Crystal & Space group & Case & measured & Theory & Remark & Highest Γ-point phonon frequency [cm-1] \\
\hline
HgZn3S3Se & P3m1 & - & - & PET-OMAD-S (machine-learned potential) & without LO-TO splitting & 331 \\
orthorhombic TaWCo$_{4}$ & Cmmm & cell parameters taken from TaWMo$_{4}$ & - & PET-OMat-S (machine-learned potential) & without LO-TO splitting & 179 \\
tetragonal Ti$_{2}$Rh & I4/mmm & uniaxial strain ∥ [001]: -1% & - & HSE06 & without LO-TO splitting & 378 \\
Zr3Pt2 & P-3m1 & - & - & PET-MAD-S 1.6 (machine-learned potential) & doubtful: it relaxed to a cell whose proportions differ from the given one's by over 8%; without LO-TO splitting & 185 \\
tetragonal CdHgZn$_{2}$Te$_{4}$ & P$\bar{4}$2m & - & - & PBEsol & without LO-TO splitting & 172 \\
rhombohedral Mg$_{2}$Pb$_{2}$SnS$_{5}$ & R3m & at 2 GPa & - & PET-MAD-S 1.6 (machine-learned potential) & without LO-TO splitting & 334 \\
monoclinic CaZnF$_{5}$ & C2/c & cell parameters taken from SrZnF$_{5}$ & - & PBEsol & without LO-TO splitting & 488 \\
ZrGeO4 & Cmmm & at 4 GPa & ZrGeO4 (I41/a) at ambient pressure: highest zone-centre phonon 802 cm⁻¹ (powder, Raman spectroscopy) & PBEsol & without LO-TO splitting & 803 \\
monoclinic NaHTe & P2$_{1}$/m & - & - & r2SCAN+D3(BJ) & without LO-TO splitting & 2051 \\
rhombohedral Cd$_{5}$SSe$_{3}$Te & R3m & uniaxial strain ∥ [11$\bar{2}$0]: -1.2% & - & r2SCAN & without LO-TO splitting & 276 \\
monoclinic RhAlCl$_{6}$ & C2 & - & - & LDA & without LO-TO splitting & 396 \\
orthorhombic GeNb$_{3}$C$_{3}$Sn & Amm2 & - & - & r2SCAN & without LO-TO splitting & 622 \\
orthorhombic BaSr$_{2}$CaSe$_{4}$ & Cmmm & ε$_{biax}$ = +1.5% in the (010) plane & - & r2SCAN & without LO-TO splitting & 187 \\
cadmium silicon phosphide chalcopyrite & - & uniaxial strain ∥ [100]: +0.5% & - & HSE06 & without LO-TO splitting & 489 \\
La2PTe & R-3m & on the lattice of La2AsTe & - & HSE06 & without LO-TO splitting & 241 \\
LaNiSi & I41md & - & - & PBEsol & without LO-TO splitting & 324 \\
hexagonal SrPt$_{5}$ & P6/mmm & ε$_{biax}$ = -2.4% in the (10$\bar{1}$0) plane & - & r2SCAN & without LO-TO splitting & 224 \\
NaRuF6 & R-3 & -1% biaxial strain in the (0001) plane & - & HSE06 & doubtful: it relaxed to a cell whose proportions differ from the given one's by over 8%; without LO-TO splitting & 687 \\
tetragonal YCo$_{2}$Ge$_{2}$ & I4/mmm & ε$_{biax}$ = -1.5% in the (001) plane & - & MACE-MPA-0 (machine-learned potential) & without LO-TO splitting & 276 \\
hexagonal BaPt$_{3}$B$_{2}$ & P6/mmm & - & - & PBEsol & without LO-TO splitting & 499 \\
ε-FeSi-type nickel monosilicide & - & - & NiSi (Pnma): highest zone-centre phonon 398 cm⁻¹ (film, Raman scattering at room temperature) & WC & without LO-TO splitting & 393 \\
monoclinic In$_{3}$Ga$_{2}$P$_{4}$Sb & Cm & +0.75% [100]/[010] shear strain & - & HSE06 & without LO-TO splitting & 360 \\
rhombohedral La$_{4}$Zn$_{3}$Ga & R$\bar{3}$m & - & - & r2SCAN & without LO-TO splitting & 123 \\
hexagonal HfTi$_{5}$N$_{6}$ & P$\bar{6}$m2 & - & - & PET-MAD-S 1.6 (machine-learned potential) & without LO-TO splitting & 708 \\